TiRh2Al (space group Fm-3m)
functional: hybrid DFT (HSE06)
V/N: 14 Å³ per atom

Al23Ta4 (space group P63/mmc)
functional: HSE12s
V/N: 17 Å³ per atom

vanadium ditelluride (space group P-6m2)
functional: rev-vdW-DF2
V/N: 26 Å³ per atom
measured: VTe2 (C2/m): volume = 24.47 Å³/atom (diffraction)

La2Pt2Pd2P3 (space group I-4m2)
functional: HSE12s
V/N: 19 Å³ per atom

sodium zinc antimonide (space group P4/nmm), biaxially strained by +3% in the (001) plane
functional: DFT (r2SCAN)
V/N: 25 Å³ per atom
measured: unstrained NaZnSb (P4/nmm): volume = 24.61 Å³/atom (diffraction)

NiPtBa2S6 (space group Fm-3m)
functional: TM
V/N: 21 Å³ per atom

La2Y3LuO9 (space group P3m1)
functional: SevenNet-0 (machine-learned potential)
V/N: 15 Å³ per atom

Ag4Co (space group Ibam), +1.5% uniaxial strain along [100]
functional: PET-OMat-S (machine-learned potential)
V/N: 17 Å³ per atom

Mo4Bi3YN12 (space group C2)
functional: PET-OMAD-S (machine-learned potential)
V/N: 15 Å³ per atom

ZrNb2Pb3O9 (space group P-3m1)
functional: MACE-MPA-0 (machine-learned potential)
V/N: 14 Å³ per atom

Ta4Nb2Zr2SiGe3 (space group I4mm), +1.6% strain applied along the [001] axis
functional: PET-OMAD-S (machine-learned potential)
V/N: 18 Å³ per atom

SrAu2 (space group P6/mmm)
functional: OFR2
V/N: 25 Å³ per atom
measured: SrAu2 (Imma): volume = 24.15 Å³/atom (diffraction)

C6H3I3 (space group P212121), pressure: 4.5 GPa
functional: HSE06+D3
V/N: 15 Å³ per atom
measured: C6H3I3 (P212121) at ambient pressure: volume = 18.62 Å³/atom (161 K, diffraction)

K3TeO4F (space group P-43m)
functional: DFT (PBEsol)
V/N: 20 Å³ per atom

C7H8Se (space group P21), pressure: 0.5 GPa
functional: r²SCAN+D3(BJ)
V/N: 10 Å³ per atom

IrCoV2Si2 (space group P-4m2)
functional: hybrid DFT (HSE06)
V/N: 14 Å³ per atom

C26H8F4N4S2 (space group P21/c), pressure: 1.5 GPa
functional: r²SCAN+D3(BJ)
V/N: 11 Å³ per atom
measured: C26H8F4N4S2 (P21/c) at ambient pressure: volume = 12.05 Å³/atom (298 K, diffraction)

Li4SiGeS6 (space group Cm), biaxially strained by -1.5% in the (001) plane
functional: vdW-DF-cx
V/N: 20 Å³ per atom

xenon (space group P63/mmc)
functional: vdW-DF3-opt2
V/N: 57 Å³ per atom

NbZnAgO4 (space group C2), I-4 site ordering
functional: MACE-MPA-0 (machine-learned potential)
V/N: 18 Å³ per atom

chalcopyrite cadmium tin phosphide, biaxially strained by -3% in the (001) plane
functional: DFT (PBEsol)
V/N: 24 Å³ per atom

Ga2Co3Nd (space group P6/mmm)
functional: DFT (PBE)
V/N: 15 Å³ per atom

tetragonal strontium molybdate, pressure: 12 GPa
functional: hybrid DFT (HSE06)
V/N: 13 Å³ per atom
measured: SrMoO4 (I41/a) at ambient pressure: volume = 14.55 Å³/atom (diffraction)

Ni5PdPt (space group Imm2)
functional: PET-OMat-S (machine-learned potential)
V/N: 12 Å³ per atom

Mg4Cd2S3Se3 (space group P3m1)
functional: DFT (PBEsol)
V/N: 25 Å³ per atom

BiY2Te (space group R-3m)
functional: DFT (r2SCAN)
V/N: 30 Å³ per atom

Ga6NP3As2 (space group Pm)
functional: DFT (r2SCAN)
V/N: 19 Å³ per atom

Nb4TiN5 (space group C2/m)
functional: DFT (PBEsol)
V/N: 10 Å³ per atom

FeNi (space group P42/mmc), Pmmm initial structure
functional: EAM (force field)
V/N: 11 Å³ per atom
measured: FeNi (P4/mmm): volume = 11.49 Å³/atom (diffraction)

CrCaCl6 (space group R-3)
functional: DFT (r2SCAN)
V/N: 24 Å³ per atom

Sc2Ir2Zn (space group Immm)
functional: DFT (PBEsol)
V/N: 17 Å³ per atom

TiHf4N4 (space group I4/m)
functional: DFT (PBEsol)
V/N: 12 Å³ per atom